Simulation summary

Calculations on RuCuGaAl [No. 216] with optB88-vdW yield an electronic DOS in a window of about ±0.2 eV centered on the Fermi energy of 0.451 states/eV per atom and a mean carrier speed at the Fermi energy of 6.355 10⁵ m/s.

With HSE06, we obtain for HfPdAgAl [No. 216] (P = 10 GPa) a lowest zone-centre optic mode frequency (negative when imaginary) of 117.0 cm-1.

Calculations on In₂Al₃GaAs₄P₂ [No. 8] with r²SCAN yield an electron band mass of 0.11 m₀.

With r2SCAN+rVV10, we obtain for W₂MoPt [No. 47] an electronic DOS in a window of about ±0.2 eV centered on the Fermi energy of 0.742 states/eV per atom and a mean carrier speed at the Fermi energy of 4.477 10⁵ m/s.

When ZrIrSb (F-43m) is measured, a = 6.292 Å (polycrystal, 295 K, X-ray diffraction). Calculations on half-Heusler ZrIrSb with r²SCAN yield an a-axis length of 6.330 Å, a crystal density of 10.61 g/cm3 and an average nearest-neighbor distance of 2.741 Å.

Calculations on ZrTi₂Ru [No. 99] with r2SCAN+SOC yield a heat of formation of -0.33 eV per atom.

With r²SCAN, we obtain for Cs₂RbIrCl₆ [No. 225] a cell volume per atom of 31.8 Å³ per atom.

With r²SCAN, we obtain for Nb₂CuGe [No. 123] a cell volume per atom of 15.6 Å³ per atom.

With LDA, we obtain for CsGaGeBrCl₅ [No. 1] a cell volume per atom of 30.1 Å³ per atom.

Calculations on TaMnRu2 [P4/mmm] with MACE-MPA-0 (machine-learned potential) yield a cell volume per atom of 14.8 Å³ per atom.

With LDA, we obtain for ordered Ga₀.₇₅Al₀.₂₅P [No. 160] (under uniaxial strain of -2.4% in the [0001] direction) a calculated VBM–CBM gap of 1.23 eV.

With LDA, we obtain for rutile GeO2 [P42/mnm] (+1% uniaxial strain along [110]) an E_strain of 1.264 meV atom⁻¹ and a uniaxial stress σ (positive in tension) of 4.370 GPa.

With PBEsol, we obtain for ZrWAg [No. 129] an electronic DOS in a window of about ±0.2 eV centered on the Fermi energy of 0.615 states/eV per atom, a Hill-averaged shear modulus GH of 48.95 GPa, a Young's modulus (Voigt–Reuss–Hill average) of 133.4 GPa, a C11 of 256.3 GPa, a C12 of 125.0 GPa and a C13 of 148.3 GPa.

Calculations on Cs₂AgCl [No. 123] with HSE06 yield a cell volume per atom of 41.2 Å³ per atom.

Calculations on K₄CaSnSe₂Te₂ [No. 6] with r²SCAN yield a calculated Eg^dir of 1.572 eV.

With OFR2, we obtain for W3Ti [Pm-3n] a cell volume per atom of 15.9 Å³ per atom.

With HSE06, we obtain for BaSr₂MgO [No. 123] a lowest zone-centre optic mode frequency (negative when imaginary) of -55.05 cm-1.

Calculations on TaNb2Mo2Rh [I4mm] with BEEF-vdW yield a cell volume per atom of 16.7 Å³ per atom.

With optB88-vdW+SOC, we obtain for Ti₃Mn₂Fe [No. 123] a magnetic moment per atom of 0.15 μB per atom.

Calculations on La₂NiCuC [No. 123] (in the unit cell of La₂NiZnC) with r2SCAN+rVV10 yield an electronic DOS in a window of about ±0.2 eV centered on the Fermi energy of 0.795 states/eV per atom and a largest atomic spin magnetic moment of 0.000 μB.

With PBEsol, we obtain for GaAl6P4As3 [R3m] (+2% biaxial strain in the (11-20) plane) (remark: without LO-TO splitting) a highest optical phonon frequency at Γ of 444 cm-1.

Calculations on Cs2PbSb2 [Ibam] with PET-OMAD-S (machine-learned potential) yield a cell volume per atom of 47.0 Å³ per atom.

Experiment gives unstrained AgAlS2 (I-42d) a band gap of 3.13 eV (single crystal, room-temperature gap). Calculations on chalcopyrite AgAlS₂ [No. 122] (+1.2% biaxial strain parallel to (001)) with PBEsol+D3(BJ) yield a calculated Eg^dir of 2.058 eV.

Calculations on ZrPtSe₃Te [No. 156] with HSE06+D3(BJ) yield a B0 of 49 GPa.

Calculations on Ga₂SbSe [No. 166] with PBEsol (remark: without LO-TO splitting) yield a highest optical phonon frequency at Γ of 156 cm-1.

Calculations on SnGeSi [No. 164] (+4.5% biaxial (0001) strain at constant perpendicular cell length) with HLE17 yield an electronic DOS in a window of about ±0.2 eV centered on the Fermi energy of 0.056 states/eV per atom.

With HSE12s, we obtain for TaSi [No. 109] (in the unit cell of TaAs) a calculated VBM–CBM gap of 0.00 eV.

With PBEsol, we obtain for LaFe₂In₂B [No. 123] a lowest zone-centre optic mode frequency (negative when imaginary) of 83.25 cm-1.

Calculations on PCl3 [P-1] with rVV10 yield a Hill-averaged shear modulus GH of 3.01 GPa, a Young's modulus (Voigt–Reuss–Hill average) of 8.00 GPa and a Poisson's ratio (Voigt–Reuss–Hill average) of 0.331.

Calculations on Sn₂PbSi [No. 187] (uniaxial strain ∥ [0001]: -3%, transverse dimensions constant) with HSE06 (remark: doubtful) yield an electronic DOS in a window of about ±0.2 eV centered on the Fermi energy of 0.122 states/eV per atom.

Calculations on YZrIr2Al [I-4m2] (+2.4% uniaxial strain along [001]) with r²SCAN yield an average transverse strain of -0.954 %.

Calculations on ZrTiPt₂Si₂ [No. 115] with PBEsol+DMFT yield a largest paramagnetic-state d-shell local moment at long times of 0.064 μB and a maximum equal-time d-shell moment of 1.566 μB.